formula; symmetry; case; method; atomic volume [A^3/atom]; experiment
ideal beta-cristobalite germanium(IV) oxide; Fd3̄m; at p = 1.5 GPa; WC; 21; GeO2 (P42/mnm) at ambient pressure: volume 9.26 Å³/atom (diffraction)